First-principles data

r2SCAN-L predicts that Ba2GaAl (R3m) (remark: doubtful: it includes the strain energy of another functional's geometry) has a formation energy of -0.4 eV per atom. r2SCAN meta-GGA gives Ba2CuGe6Ir (Amm2, #38) a volume of 21 Å³ per atom. DFT (PBEsol) gives MgCdHgS3 (P-4m2) (remark: without LO-TO splitting) a highest zone-center phonon frequency of 370 cm⁻¹. GW (G₀W₀@r2SCAN) predicts that ordered Hg0.5Zn0.5Te (P-4m2, #115) (+1.5% biaxial strain in the (001) plane) has a calculated band gap of 0.8 eV. r2SCAN meta-GGA gives SrV2O6 (C2/m) (at 6 GPa) a lattice constant a of 8.960 Å, a lattice constant b of 3.597 Å, a lattice constant c of 7.222 Å, a density of 4.314 g/cm³, a mean distance to the nearest neighbour of 1.792 Å and a shortest distance from O to its first shell of neighbours of 1.662 Å. HSE06 hybrid DFT predicts that WIn2AsO8 (Cmmm) has a lowest optical phonon at the zone centre (negative if imaginary) of 36.03 cm⁻¹. r2SCAN meta-GGA gives Li3NbSeTe3 (R3m, #160) a formation energy of -0.8 eV per atom. PET-OMat-S (machine-learned potential) gives CPbSi (P-3m1, #164) a formation energy of 0.8 eV per atom. N12 predicts that S4SnZn2 (I-4, #82) has a calculated band gap of 1.7 eV. rSCAN gives GeSi3C3Sn (Cm) (remark: doubtful: it includes the strain energy of another functional's geometry) a formation energy of 0.3 eV per atom. r2SCAN+D3(BJ) gives chalcopyrite MgP2Si (-1% uniaxial strain along [110]) a mean electronic relative permittivity of 7.708 and a long-wavelength refractive index (mean over directions) of 2.776. As measured, unstrained MgP2Si (I-42d) has an electronic permittivity of 7.423 (single crystal, in the basal plane, ellipsometry). SevenNet-l3i5 (machine-learned potential) predicts that Cs3NbO9Ta2 (Cmmm, #65) (remark: without LO-TO splitting) has a highest zone-center phonon frequency of 661 cm⁻¹.